Simulation summary

Within r²SCAN, tetragonal Ag₂ZnGa (space group I-4m2) is found to have a product of resistivity and electron mean free path in the ab plane of 9.824 10⁻¹⁶ Ω m². tetragonal PtPd₂Al (space group P4/mmm) was studied in PET-MAD-S 1.6 (machine-learned potential), where its formation energy per atom equals -0.69 eV atom⁻¹. Within HISS, tetragonal NbCoGa₂ (space group P4/mmm) is found to have a V/N of 14.2 Å^3/atom. tetragonal BeNaAgSiSe₄ (space group I-4) (-2.4% [110] uniaxial strain) was studied in r²SCAN, where its V/N equals 22.9 Å^3/atom. MnAg2 (space group P4/nmm) (on the lattice of TiAg2) was studied in HSE (remark: doubtful; without LO-TO splitting), where its ω_max(Γ) equals 191 1/cm. Within r²SCAN, tetragonal Cs₂RbTlCl₄ (space group I4/mmm) (+2% [001] uniaxial strain) is found to have an energy difference ΔE with respect to the unstrained lattice of 1.591 meV per atom and a uniaxial stress (+ tensile, − compressive) of 0.623 GPa. Within HSE, orthorhombic Rb₂PdClF₂Br (space group Amm2) is found to have a V/N of 26.7 Å^3/atom. Within r²SCAN, tetragonal BaCa₄Cd (space group P4/mmm) is found to have a V/N of 41.1 Å^3/atom. rhombohedral Nb₂IrCo₃ (space group R-3m) (cell parameters taken from Zr₂IrCo₃) was studied in HSE, where its density of states within about 0.2 eV of the Fermi energy equals 0.392 states/eV per atom, its spin polarization near EF equals 2.97 % and its highest spin moment of any atom equals 2.008 μ_B. trigonal AlSiCN (space group P3m1) was studied in r²SCAN, where its lowest optical phonon frequency at Γ (imaginary shown as negative) equals 258.3 1/cm, its mean phonon thermal conductivity κph at a temperature of 300 K equals 306.5 W/m·K, its phonon thermal conductivity perpendicular to the c-axis at room temperature equals 341.5 W/m·K, its κL,c(300 K) equals 236.5 W/m·K and its directionally averaged lattice thermal conductivity at room temperature without isotope scattering equals 316.2 W/m·K. Within rVV10, monoclinic WF₅ (space group C2/c) (ε_biax = +2.4% in the (001) plane, all other strains zero) (remark: without LO-TO splitting) is found to have an ω_max(Γ) of 684 1/cm. In the lab, unstrained WF5 (C2/m) shows a highest zone-centre phonon of 751 cm⁻¹ (powder, 295 K, ATR infrared spectroscopy). hexagonal HfTi₅N₆ (space group P-6m2) was studied in GGA-PBEsol, where its bulk modulus equals 289 GPa.